Task: estimate the GGA-PBE result for ordered KI0.75Cl0.25 (space group Pm-3m).
Answer: atomic volume 43.4 A^3/atom

Q: What does GGA-PBE give for Mg3W2B10 (space group Cmmm)?
A: The net magnetic moment μ is 0.00 μB per atom.

Q: What does r²SCAN give for Mg3Rh (space group P63/mmc)?
A: The net magnetic moment μ is 0.00 μB per atom.

Task: estimate the r²SCAN result for Na3AuO2 (space group Ibam).
Answer: density 5.70 g cm⁻³, formation energy with respect to competing phases -57 meV atom⁻¹ and crystal binding energy relative to isolated atoms 3.26 eV atom⁻¹

Task: estimate the r2SCAN+rVV10 result for KMn2P2 (space group I4/mmm).
Answer: atomic volume 20.3 A^3/atom

Task: estimate the r2SCAN+rVV10 result for KNiCoSe2 (space group C222).
Answer: calculated band-gap energy 0.00 eV

Task: estimate the r2SCANh result for VOBr2 (space group Imm2).
Answer: electronic band gap (r2SCANh hybrid meta-GGA) 2.24 eV and r²SCANh direct–fundamental gap difference 0.01 eV

Task: estimate the r²SCAN result for NaY2C (space group P-3m1).
Answer: maximum local magnetic moment 0.09 μB, saturation magnetization 0.09 T, abs(P(EF)) 21 % and energy of the lowest non-ferromagnetic order relative to the ferromagnetic state 13 meV per magnetic atom

Task: estimate the GGA-PBE result for Hf3(BO3)4 (space group R-3).
Answer: calculated band-gap energy 3.65 eV

Q: What does the RPA on the volume (on PBEsol's orbitals) give for SrHgCdF6 (space group P-62c)?
A: The RPA equilibrium volume is 12.87 A^3/atom.

Task: estimate the r²SCAN result for FeV3S6 (space group P6322).
Answer: formation energy from the elements -1.01 eV atom⁻¹

Q: What does r²SCAN give for Cd3(AsO4)2 (cadmium arsenate) (space group R-3m)?
A: The calculated band-gap energy is 1.75 eV.

Q: What does PBEsol+DMFT at 600 K with a fixed double counting give for 1T-cobalt ditelluride (double counting: fixed, kelvin: 600)?
A: The magnetic-ion contribution to the states at the poorer edge of the DMFT gap (0 if there is no gap or a wide band sets it) is 0.0 %.

Q: What does r2SCAN+rVV10 give for Cs4RaU3O12 (space group Cm) (no spin)?
A: The formation energy from the elements is -2.99 eV atom⁻¹.

Q: What does r2SCAN+rVV10 give for NpTe2 (space group P4/nmm)?
A: The atomic volume is 30.0 A^3/atom.

Q: What does r²SCAN give for ScFe6Co6 (space group R-3m)?
A: The net magnetic moment μ is 2.07 μB per atom.

Task: estimate the r²SCAN result for stannite copper cobalt germanium sulfide.
Answer: maximum local magnetic moment 2.25 μB, saturation magnetization 0.00 T and energy of the lowest non-ferromagnetic order relative to the ferromagnetic state -28 meV per magnetic atom

Q: What does r²SCAN give for Hf5NiOs4 (space group Cmcm)?
A: The density is 16.76 g cm⁻³, the formation energy with respect to competing phases is 30 meV atom⁻¹, the crystal binding energy relative to isolated atoms is 7.58 eV atom⁻¹ and the total density of states (TDOS) at EF is 0.20 per eV per atom.

Task: estimate the r2SCAN+U result for FeCrF6 (space group R-3).
Answer: maximum local magnetic moment 4.10 μB, saturation magnetization 0.24 T and energy of the lowest non-ferromagnetic order relative to the ferromagnetic state -34 meV per magnetic atom

Q: What does HSE give for K2HfF6 (potassium hexafluorohafnate) (space group P-62m)?
A: The calculated band-gap energy is 9.33 eV.

Task: estimate the r2SCAN+rVV10 result for Fe3Cl8 (space group P-3m1).
Answer: formation energy from the elements -1.15 eV atom⁻¹

Task: estimate the r2SCAN+rVV10 result for Rb3Mg2Cl2F9 (space group I4/mmm).
Answer: formation energy from the elements -2.77 eV atom⁻¹

As measured, MnO(OH) (manganite, P21/c) has a density of 4.3 g/cm³ (specific gravity).
Q: What does r²SCAN give for MnO(OH) (manganese oxyhydroxide) (space group C2/m)?
A: The density is 4.01 g cm⁻³ and the crystal binding energy relative to isolated atoms is 4.48 eV atom⁻¹.

Q: What does GGA-PBE give for LaTaO4 (space group C2/c)?
A: The density is 7.53 g cm⁻³, the formation energy with respect to competing phases is -45 meV atom⁻¹ and the crystal binding energy relative to isolated atoms is 7.38 eV atom⁻¹.

Experiment gives RbCd4As3 (R-3m) a volume of 26.70 Å³/atom (200 K, diffraction).
Task: estimate the GGA-PBE result for RbCd4As3 (space group R-3m).
Answer: atomic volume 28.2 A^3/atom

Task: estimate the r²SCAN result for CO2 (space group Pa-3).
Answer: net magnetic moment μ 0.00 μB per atom

Q: What does GLLB-SC give for In2ZrI6 (space group P21/c)?
A: The band gap calculated with the GLLB-SC functional is 2.11 eV.

Q: What does r²SCAN give for CsHg2F3 (space group P4/mmm)?
A: The atomic volume is 22.9 A^3/atom.

Task: estimate the r²SCAN result for Na2PdCl5 (space group P-1) (spin-restricted).
Answer: formation energy from the elements -1.34 eV atom⁻¹

Q: What does r2SCAN+rVV10 give for BiAu3I6 (space group P-31m)?
A: The atomic volume is 38.1 A^3/atom.

Q: What does r²SCAN give for BaRuO4 (space group Cc)?
A: The net magnetic moment μ is 0.00 μB per atom.

Task: estimate the r2SCAN+rVV10 result for ordered Cs0.8K0.2Br (space group I-4m2).
Answer: density 4.06 g cm⁻³, formation energy with respect to competing phases 42 meV atom⁻¹ and crystal binding energy relative to isolated atoms 3.15 eV atom⁻¹